DFT results

Within revTPSS, chalcopyrite ZnSiP2 (I-42d) is found to have a formation energy of -0.27 eV atom⁻¹. In experiments on it, the formation enthalpy is -123.9 kJ/mol.
CdI2-type CoBr2 (on the r2SCAN+U+rVV10 structure) was studied in G0W0 from HSE06 with spin-orbit coupling, where its calculated bandgap equals 4.79 eV. In the lab, CoBr2 (P-3m1) shows a band gap of 3.0 eV (film, 1 layer, scanning tunnelling spectroscopy).
yellow-phase CsPbI3 was studied in vdW-DF-cx, where its calculated Eg^dir equals 2.47 eV.
rhombohedral BiFeO3 (R3c) was studied in HSE06+D3, where its isotropic modulus of rigidity equals 47.8 GPa, its E (polycrystalline average) equals 126 GPa, its isotropic Poisson ratio ν equals 0.324, its elastic stiffness c11 equals 245 GPa, its elastic stiffness c12 equals 131 GPa and its elastic stiffness c13 equals 53.1 GPa. Experimentally, it has a C11 of 215 GPa (by acoustic pump-probe spectroscopy, on a single crystal).
monoclinic Ga2S3 (Cc) was studied in r2SCANh, where its formation energy equals -0.84 eV atom⁻¹. Experiment gives it a formation enthalpy of -516.3 kJ/mol, or -1.07 eV/atom (298 K).
SrBi2Nb2O9 (Cmc21) was studied in MS2, where its formation energy equals -2.34 eV atom⁻¹.
3C-GaP was studied in revPBE, where its ε(0) equals 12.9. In experiments on it, the static permittivity is 11.11.
Mn3O4 (I41/amd) was studied in DFT (r2SCAN), where its cohesive energy equals 5.08 eV atom⁻¹. Experiment gives it a cohesive energy of 3226.6 kJ/mol (298.15 K, atomisation enthalpy at 298 K).
Within vdW-DF-cx, chalcopyrite CuInS2 is found to have a cell length a of 5.506 Å and a unit-cell edge length c of 11.102 Å. Experiment gives it a = 5.51 Å (chalcopyrite).
Within HSE06+D3, scheelite SrWO4 (I41/a) (remark: without LO-TO splitting) is found to have a maximum zone-center phonon frequency (no LO-TO splitting) of 964 cm^-1. In the lab, it shows a highest zone-centre phonon of 921 cm⁻¹ (room-temperature Raman scattering).
Within SCAN, CaTiSiO5 (C2/c) is found to have an isotropic modulus of rigidity of 74.3 GPa, an E (polycrystalline average) of 188 GPa, an isotropic Poisson ratio ν of 0.267, an elastic stiffness c11 of 202 GPa, an elastic stiffness c12 of 82.4 GPa and an elastic stiffness c13 of 60.8 GPa.
AgVO2(IO3)2 (Pccn) (on the r2SCAN structure) was studied in B3LYP (remark: it relaxed far from the starting structure), where its calculated bandgap equals 2.98 eV.
BeAl6O10 (P21/c) was studied in PBE+D3, where its calculated Eg^dir equals 5.40 eV.
monoclinic Li2MoO3(TeO3) (P21/c) (on the r2SCAN structure) was studied in HSE06 with spin-orbit coupling, where its calculated Eg^dir equals 4.31 eV.
NaI (Fm-3m) was studied in revTPSS, where its longitudinal sound speed equals 2.74 km/s, its transverse acoustic velocity equals 1.58 km/s and its Debye characteristic temperature equals 160 K. Measurements on it find a longitudinal speed of sound of 2.731 km/s (NaCl structure, polycrystal, derived from elastic constants and density, VRH average), a transverse speed of sound of 1.518 km/s (NaCl structure, polycrystal, derived from elastic constants and density, VRH average) and a Debye temperature of 164 K (calorimetric, near 0 K, from T^3 law).
CsCl-type TlBr (Pm-3m) was studied in r2SCAN0, where its cell length a equals 3.998 Å. As measured, TlBr (Pm-3m) has a = 3.986 Å (298 K).
Within DFT-PBE, orthorhombic Tb4GaSbS9 (Aea2) is found to have a formation energy of -1.56 eV atom⁻¹.
Within optB88-vdW, alpha-Bi is found to have an isotropic modulus of rigidity of 14.8 GPa, an E (polycrystalline average) of 38.7 GPa, an isotropic Poisson ratio ν of 0.305, an elastic stiffness c11 of 72.0 GPa, an elastic stiffness c12 of 23.4 GPa and an elastic stiffness c13 of 22.8 GPa. When it is measured, the shear modulus is 12 GPa, the Young's modulus is 31.7 GPa (298 K), the Poisson's ratio is 0.33 (isotropic), the C11 is 63.4 GPa (at 290 K, by ultrasonic pulse echo overlap, on a single crystal), the C12 is 24.9 GPa (single crystal, 295 K) and the C13 is 24.7 GPa (single crystal, ultrasonic pulse echo).
Within DFT (r2SCAN), spodumene (LiAlSi2O6) is found to have a cohesive energy of 6.18 eV atom⁻¹.
CeVO4 (I41/amd) was studied in r2SCAN+rVV10, where its bulk modulus equals 112 GPa. As measured, CeVO4 (I41/amd) has a bulk modulus of 118.9 GPa (zircon, high-pressure powder XRD).
orthorhombic TbScO3 (Pnma) was studied in BEEF-vdW, where its formation energy equals -3.58 eV atom⁻¹.
Within DFT (r2SCAN), Nb3Ir (Pm-3n) is found to have a cell length a of 5.149 Å. Measurements on it find a = 5.131 Å (A15, 298 K).
beta-NaBH4 (P42/nmc) was studied in r2SCAN0, where its average volume per atom equals 8.8 A^3/atom.
Within DFT (r2SCAN), orthorhombic BiSeI (Pnma) is found to have a cohesive energy of 2.51 eV atom⁻¹.
Within B3LYP, cubanite (CuFe2S3) is found to have a cell length a of 6.412 Å, a unit cell dimension b of 11.372 Å and a unit-cell edge length c of 6.614 Å. In experiments on it, a = 6.459, b = 11.104, c = 6.22 Å (orthorhombic cubanite, single crystal, 300 K, Pcmn setting, single-crystal X-ray diffraction, on the paper's own axes).
orthorhombic CaTa2O6 was studied in B3LYP, where its high-frequency dielectric constant ε∞ equals 4.27.
monoclinic Ag7PbP3S12 (P21/c) (on the r2SCAN structure) was studied in r2SCAN with independent particles and HSE06's gap, where absorption reaches 1 per μm, where its calculated optical gap equals 2.95 eV. Measurements on Ag7PbP3S12 (monoclinic) find a band gap of 2.09 eV.
orthorhombic LiCuVO4 (Imma) (on the r2SCAN+D3 structure) was studied in hybrid DFT (HSE06) (remark: on the structure from r²SCAN+D3), where its high-frequency dielectric constant ε∞ equals 4.28.
Within HSEsol, cubic double perovskite Ba2YbTaO6 is found to have an average volume per atom of 14.4 A^3/atom. In the lab, it shows a volume of 14.77 Å³/atom (diffraction).
monoclinic TaPt3 (P21/m) was studied in vdW-DF2, where its formation energy equals -0.65 eV atom⁻¹.
Within evGW0, cubic AlSb (F-43m) (on the r2SCAN+rVV10 structure) is found to have a calculated bandgap of 2.03 eV. Experimentally, it has a band gap of 1.6 eV (sphalerite, 298 K).
Within revTPSS, monoclinic Ba2V4Te3O18 (C2/c) is found to have a formation energy of -2.08 eV atom⁻¹.